DFT-PBEsol predicts that Al₃InP₄ (space group Cm, #8) has a softest optical mode frequency at q = 0 (negative if unstable) of 70.72 cm^-1.
When As2CaMg2 (P-3m1) is measured, the volume is 23.26 Å³/atom (diffraction). DFT-PBEsol gives As₂CaMg₂ (space group P-3m1, #164) a mean atomic volume of 23 Å^3/atom.
DFT-PBEsol predicts that GaMoNi (space group I4mm, #107) (fixed TaNiGa cell) has an average DOS within approximately ±0.2 eV of the Fermi level of 0.668 states/eV per atom, a Fermi-surface average of vF of 3.536 10⁵ m/s, an unscreened plasma energy averaged over polarisation directions of 4.607 eV, a basal-plane Drude plasma energy ħω_p of 4.997 eV, an intraband plasma frequency ωp (E ∥ c) of 3.704 eV and a bulk resistivity × MFP, directional mean of 10.22 10⁻¹⁶ Ω m².
As measured, InAs0.6Sb0.4 (random alloy without CuPt ordering, F-43m) has a band gap of 0.12 eV (film, 13 K, photoluminescence). LAK predicts that As₃In₅Sb₂ (space group I-4m2, #119) has a calculated band-gap energy of 0.2 eV.
DFT-PBEsol gives AgSSeY (space group Cmm2, #35) (uniaxially strained by +2.25% along [010]) a mean atomic volume of 22 Å^3/atom.
MACE-MPA-0 (machine-learned potential) predicts that ZrTiMoN3 (space group Imm2) (remark: without LO-TO splitting) has a highest optical phonon frequency at Γ of 452 cm^-1.
HSEsol gives Mg2ZnS3 (space group P63/mcm) a calculated band-gap energy of 3.2 eV.
r2SCAN-L gives Cr3Si (space group Pm-3n) an average DOS within approximately ±0.2 eV of the Fermi level of 0.694 states/eV per atom.